Compound; Symmetry; System; Method; Remark; Result; experiment
Ca₅OSe₄; I4/mmm; -; DFT-PBEsol; -; mh* (harmonic average over directions) 0.420 m_0; -
Al₄HfTaC₅; R3m; -; revTPSS; -; DOS near EF (about ±0.4 eV) 0.179 states/eV per atom; -
CaFeCoBi₂; I4̄m2; -; DFT-PBEsol; -; "DOS near EF (about ±0.2 eV) 0.883 states/eV per atom; degree of spin polarisation around EF -57.65 %; max. atomic spin moment ms 2.794 μ_B"; -
CuScW₂O₈; P2; -; SevenNet-0 (machine-learned potential); -; "G_VRH 35.46 GPa; modulus of elasticity (Hill average) 97.13 GPa; Poisson's ratio from the Hill-averaged bulk and shear moduli 0.369; longitudinal wave speed cL in a polycrystal 4.945 km/s; shear sound speed (polycrystalline) 2.249 km/s; Debye temperature from elastic constants 330.4 K"; -
LaMg₂Al₃; P6/mmm; -; DFT-PBEsol; without LO-TO splitting; top zone-centre optical mode 362 1/cm; -
Mg₂YNbO₆; Cc; -; DFT-r2SCAN; -; calculated Eg (direct) 3.921 eV; -
ScInAlN3; C2/m; -; DFT (LDA); doubtful; mh* (harmonic average over directions) 0.491 m_0; -
palladium silicide (Pd₂Si); I4/mmm; -; DFT (LDA); without LO-TO splitting; top zone-centre optical mode 340 1/cm; -
diopside (calcium magnesium metasilicate); C2/c; -; DFT-r2SCAN; -; "ρ 3.272 g cm⁻³; avg. NN distance rNN 1.729 Å; lattice parameter a 9.759 Å; lattice parameter b 8.907 Å; cell length c 5.260 Å; lattice parameter β (conventional cell) 106.0 °"; density = 3.3 g/cm³ (diopside, monoclinic), a = 9.752, b = 8.926, c = 5.248 Å (powder XRD, on the paper's own axes)
RbAgF₃; Pm3̄m; ε_[111] = -0.5%, uniaxial; DFT-PBEsol; -; "DOS near EF (about ±0.2 eV) 0.273 states/eV per atom; elastic strain energy 0.086 meV atom⁻¹; uniaxial stress σ (positive in tension) -0.216 GPa"; -
CoNbAl₆; C2/m; -; DFT (LDA); -; E_form -0.27 eV per atom; -
Pb₂InAsO₆; P4/mmm; -; MACE-MPA-0 (machine-learned potential); -; "elastic modulus C11 210.4 GPa; elastic modulus C12 97.00 GPa; elastic modulus C13 76.16 GPa; elastic modulus C33 197.1 GPa; elastic modulus C44 -41.21 GPa"; -
TiAl₂; Cmmm; -; DFT-PBE; -; V/N 16.0 Å3/atom; volume = 16.09 Å³/atom (diffraction)
Y2ScInN4; R3m; -2.4% biaxial strain in the (0001) plane; SevenNet-l3i5 (machine-learned potential); -; V/N 13.1 Å3/atom; -
PtPdSe4; P21/c; +0.8% uniaxial strain along [001]; DFT-PBEsol; -; "distance from Se to its farthest first-shell neighbor 2.443 Å; mean transverse strain ε_trans -0.329 %"; -
B2 CaHg; -; -; MACE-MPA-0 (machine-learned potential); -; bulk modulus 31 GPa; -
Hf₂CN; C2/m; R3̄m ordered phase; DFT-PBE; -; "DOS near EF (about ±0.4 eV) 0.229 states/eV per atom; ΔE vs. C2/m order -7.308 meV atom⁻¹"; -
AgZn; Pm3̄m; same cell size and shape as MnZn; PET-OMat-S (machine-learned potential); without LO-TO splitting; top zone-centre optical mode 217 1/cm; -
zirconium germanate (ZrGeO₄); I4̄m2; at 2 GPa; DFT-r2SCAN; -; CBM effective mass 0.61 m_0; -
Cd2ZnS3; I-4m2; -; DFT-PBE; -; "lattice parameter a 4.052 Å; cell length c 17.43 Å; ρ 4.485 g cm⁻³; avg. NN distance rNN 2.468 Å; shortest center-to-vertex distance in the Cd coordination polyhedron 2.546 Å; distance from Cd to its farthest first-shell neighbor 2.550 Å"; -
TiPdSi₂; P4/mmm; same cell size and shape as TiNiSi₂; DFT-PBE; -; calculated VBM–CBM gap 0.00 eV; -
K₂TaSbO₆; P4/mmm; -; DFT-PBE; -; calculated Eg (direct) 1.122 eV; -
TlCu₂TaS₄; Ama2; ε_biax = -1.2% in the (001) plane; DFT-PBEsol; -; "mh* (harmonic average over directions) 1.010 m_0; elastic strain energy 1.155 meV atom⁻¹; average in-plane normal stress (+ tensile, − compressive) -0.582 GPa"; -
BiRuO₃; R3c; ε_[0001] = -1.5%, uniaxial; SevenNet-l3i5 (machine-learned potential); -; V/N 12.7 Å3/atom; -